DFT results

| Formula | Symmetry | System | Functional | Result | experimental value |
|---|---|---|---|---|---|
| wurtzite aluminium arsenide | - | - | HSE06+D3 | volume 22.1 Å³ per atom | AlAs (F-43m): volume = 22.67 Å³/atom (diffraction) |
| CdGeO3 ilmenite | R-3 | - | HSE06 | formation energy -1.48 eV per atom | - |
| LiBiCr2O8 | C2 | - | r2SCAN+rVV10 | volume 13.2 Å³ per atom | - |
| L12 LaPd₃ | - | H at an interstitial site | r2SCAN | binding energy of one added H atom 0.09 eV; volume that one added H atom takes up 4.2 Å³; change of the cell's net moment with one H atom added 0.00 μB | - |